First-principles data

| Compound | Space group | System | Functional | Remark | Result | expt. |
|---|---|---|---|---|---|---|
| Sr5V3Mn2O15 | P-3m1 | - | PBE+U | - | largest atomic spin magnetic moment 3.960 Bohr magnetons | - |
| VFeS2F2 | Pmm2 | at 8 GPa | SCAN | - | largest atomic spin magnetic moment 1.949 Bohr magnetons | - |
| Rb2NaFeF6 | Fm-3m | - | BLYP | - | largest atomic spin magnetic moment 4.125 Bohr magnetons | - |
| EuAgSbS3 | P21/c | - | PBE+U | - | largest atomic spin magnetic moment 6.730 Bohr magnetons | - |
| PbFe2TiO6 | R3 | fixed PbFe2SnO6 cell | PBE+U | - | largest atomic spin magnetic moment 4.147 Bohr magnetons | - |
| Ca4ScV2O9 | Fmm2 | - | r2SCAN | - | largest atomic spin magnetic moment 1.410 Bohr magnetons | - |
| CrVO4 | I41md | - | PBE | - | largest atomic spin magnetic moment 2.453 Bohr magnetons | CrVO4 (Cmcm): ordered moment 2.1 μB (powder, for Cr, 4.2 K, low-resolution neutron diffraction) |
| BaSrFeBiO6 | F-43m | 2 GPa | HSE06 | not the ground state | largest atomic spin magnetic moment 3.123 Bohr magnetons | - |
| Na4V3MnO8 | P-1 | - | PBE+U | - | largest atomic spin magnetic moment 3.900 Bohr magnetons | - |
| PdCrAsO4 | C2/c | - | PBE+U | - | largest atomic spin magnetic moment 3.720 Bohr magnetons | - |
| NiO | R-3m | +3% biaxial strain in the (0001) plane, other dimensions held | BLYP | - | largest atomic spin magnetic moment 1.363 Bohr magnetons | unstrained NiO (rhombohedral, R-3m): ordered moment 2 μB (for Ni, neutron diffraction) |
| K2Cr2Ga2O7 | P-3m1 | - | r2SCAN | - | largest atomic spin magnetic moment 2.780 Bohr magnetons | - |
| NiCl2 | P-3m1 | 3 GPa | LDA | - | largest atomic spin magnetic moment 1.403 Bohr magnetons | NiCl2 (R-3m) at ambient pressure: ordered moment 2.11 μB (for Ni) |
| MgCdCo4O6 | P3m1 | (0001) biaxial strain, ε = +0.75% | PBE | - | largest atomic spin magnetic moment 2.543 Bohr magnetons; strain energy Es 0.817 meV per atom; average in-plane stress (tensile positive) 1.298 GPa | - |
| double perovskite Sr2NiMoO6 | I4/m | - | LDA+U | - | largest atomic spin magnetic moment 1.772 Bohr magnetons | ordered moment 1.92 μB (for Ni, 2 K, neutron powder diffraction) |
| MnCoAs | P4/nmm | (001)-plane biaxial strain: +2%, cell clamped out of plane | PBEsol | - | largest atomic spin magnetic moment 3.066 Bohr magnetons; average in-plane stress (tensile positive) 6.182 GPa | - |
| Li3MnB3O7 | P-1 | - | PBE+U | - | largest atomic spin magnetic moment 4.630 Bohr magnetons | - |
| K3CoTi7O17 | Cm | - | PBE+U | - | largest atomic spin magnetic moment 0.000 Bohr magnetons | - |
| Mn2CoO3 | P-3m1 | - | HSE06 | - | largest atomic spin magnetic moment 4.226 Bohr magnetons | - |
| Mg3Mn6Ge5 | P63/m | - | PBE | - | largest atomic spin magnetic moment 3.020 Bohr magnetons | - |
| Pr2O3 | P-3m1 | uniaxial [0001] strain of +0.5% | HSE06 | - | largest atomic spin magnetic moment 1.892 Bohr magnetons | - |
| TaCo2Ni | Pmm2 | - | PBE | doubtful | largest atomic spin magnetic moment 1.444 Bohr magnetons | - |
| Cs2Mn3O4 | C2/c | - | PBE+U | - | largest atomic spin magnetic moment 4.520 Bohr magnetons | - |
| TiCrSe3 | R3c | - | PBE | doubtful | largest atomic spin magnetic moment 2.604 Bohr magnetons | - |